Computed values

formula & space group & case & theory & remark & result & lab value \\
\hline
LiAlPb$_{2}$O$_{6}$ & R3 & - & DFT (PBEsol) & - & formation energy -1.63 eV/atom & - \\
ScSi2TaO8 & I-4m2 & - & hybrid DFT (HSE06) & - & CBM effective mass 1.72 m0 & - \\
GaB$_{4}$P$_{4}$Sb & Imm2 & - & SCAN & - & electronic DOS in a window of about ±0.2 eV centered on the Fermi energy 0.019 states/eV per atom & - \\
SrCu2O2 & I41/amd & +2% uniaxial strain along [001], other dimensions held & hybrid DFT (HSE06) & - & calculated E$_{g}$ (direct) 3.231 eV & unstrained SrCu2O2 (I41/amd): band gap 3.3 eV \\
MgHfIrZn & F-43m & - & SevenNet-0 (machine-learned potential) & - & Voigt–Reuss–Hill shear modulus 12.93 GPa; isotropic Young's modulus in the Voigt–Reuss–Hill (VRH) scheme 37.51 GPa; single-crystal elastic constant C11 155.2 GPa; single-crystal elastic constant C12 112.0 GPa; single-crystal elastic constant C44 9.04 GPa; isotropic Poisson ratio (VRH) 0.451 & - \\
Mg$_{3}$Ca & P6$_{3}$/mmc & in the Mg$_{3}$Y lattice & hybrid DFT (HSE06) & - & electronic DOS in a window of about ±0.2 eV centered on the Fermi energy 0.487 states/eV per atom & - \\
ZrTiSi$_{2}$ & P2$_{1}$/m & - & SevenNet-l3i5 (machine-learned potential) & - & Debye temperature from elastic constants 502.7 K & - \\
Pb$_{2}$MnO$_{2}$Cl$_{2}$ & I4/mmm & - & rVV10 & - & net spin moment 0.67 Bohr magnetons per atom & - \\
Cu$_{3}$PS$_{4}$ & Pmn2$_{1}$ & - & DFT-LDA & - & cell volume per atom 16.4 Å^3/atom & volume 17.52 Å³/atom (diffraction) \\
Ti2N & Pmmn & - & PET-OMat-S (machine-learned potential) & without LO-TO splitting & highest optical phonon frequency at Γ 598 1/cm & - \\
Hf$_{2}$Ta$_{3}$VC$_{6}$ & P-3m1 & - & SevenNet-l3i5 (machine-learned potential) & - & lowest Γ-point phonon frequency excluding acoustic modes (imaginary reported as negative) 68.57 1/cm & - \\
W$_{2}$Co$_{3}$Cu & R-3m & in the Nb$_{2}$Co$_{3}$Cu lattice & HSEsol & - & near-E$_{F}$ spin polarization -35.36 %; maximum local spin moment 2.217 Bohr magnetons & - \\
Zr$_{3}$Ti$_{6}$CN$_{2}$ & C2/m & - & PET-MAD-S 1.6 (machine-learned potential) & - & formation energy -0.93 eV/atom & - \\
LuAlTa$_{2}$O$_{8}$ & Imm2 & - & DFT (r2SCAN) & - & orientationally averaged effective hole mass (harmonic average) 3.086 m0 & - \\
Hg2SnGeP4 & I-4 & - & DFT (r2SCAN) & - & formation energy -0.01 eV/atom & - \\
Mo2GaC & P-6m2 & - & hybrid DFT (HSE06) & - & Debye temperature from elastic constants 579.9 K & - \\
Pb$_{3}$Si$_{5}$Ge$_{8}$ & R3m & - & DFT-LDA & doubtful: it includes the strain energy of another functional's geometry & formation energy 0.18 eV/atom & - \\
ScZrLiZn & P4mm & - & DFT (PBEsol) & - & K$_{0}$ 56 GPa & - \\
TiVMo$_{2}$O$_{6}$ & R3 & +2.4% isotropic strain within the (0001) plane & DFT (PBEsol) & doubtful: it relaxed to a cell whose proportions differ from the given one's by over 8% & cell volume per atom 10.4 Å^3/atom & - \\
KRb2TlCl6 & R-3 & - & hybrid DFT (HSE06) & - & calculated E$_{g}$ (direct) 3.874 eV; orientationally averaged effective hole mass (harmonic average) 2.435 m0; Voigt–Reuss–Hill shear modulus 4.39 GPa; isotropic Young's modulus in the Voigt–Reuss–Hill (VRH) scheme 11.96 GPa; isotropic Poisson ratio (VRH) 0.363; polycrystalline longitudinal elastic wave velocity v$_{l}$ 2.567 km/s & - \\
MgYZn$_{2}$ & Fm-3m & - & DFT-LDA & - & formation energy -0.36 eV/atom & - \\
full-Heusler MnRh$_{2}$Sb & Fm-3m & - & SevenNet-l3i5 (machine-learned potential) & - & lowest Γ-point phonon frequency excluding acoustic modes (imaginary reported as negative) 103.5 1/cm & - \\
OsO$_{4}$ & I-42m & pressurized to 6 GPa & PET-OMat-S+D3(BJ) (machine-learned potential) & without LO-TO splitting & highest optical phonon frequency at Γ 1019 1/cm & - \\
MnFeAgAl$_{3}$ & I4/mmm & - & hybrid DFT (HSE06) & - & calculated E$_{gap}$ 0.00 eV & - \\
Co$_{2}$ZrGe$_{2}$ & I4/mmm & +0.8% isotropic strain within the (110) plane & DFT (r2SCAN) & - & unit cell dimension a 3.799 Å; lattice constant c 10.06 Å; crystal density 8.103 g/cc; average nearest-neighbor distance 2.423 Å; min. Zr–1NN distance 2.938 Å; longest center-to-vertex distance in the Zr coordination polyhedron 3.152 Å & - \\
CO$_{2}$ & C2 & -3% isotropic strain within the (001) plane & optB88-vdW & - & cell volume per atom 9.0 Å^3/atom & unstrained CO2 (Pa-3): volume 14.82 Å³/atom (150 K, diffraction) \\
In2GeTe & I-42d & +0.8% biaxial strain in the (001) plane & DFT (PBEsol) & - & lowest Γ-point phonon frequency excluding acoustic modes (imaginary reported as negative) 37.83 1/cm & - \\
NiF$_{3}$ & Pm-3m & in the TiF$_{3}$ lattice & optB88-vdW & - & ⟨v$_{F}$⟩ 1.618 10⁵ m/s; near-E$_{F}$ spin polarization -76.10 % & - \\
CdBi$_{3}$N & Pm-3m & - & HISS & - & electronic DOS in a window of about ±0.2 eV centered on the Fermi energy 0.535 states/eV per atom & - \\
ZnTlAlS$_{3}$Te & P1 & - & rVV10 & - & calculated E$_{gap}$ 0.89 eV & - \\
CsKPdGe2 & P-6m2 & -1% biaxial strain in the (10-10) plane & DFT (PBEsol) & without LO-TO splitting & highest optical phonon frequency at Γ 408 1/cm & - \\
Ba$_{2}$PtO$_{4}$ & Pbam & - & r²SCAN+rVV10 & doubtful & CBM effective mass 1.78 m0 & - \\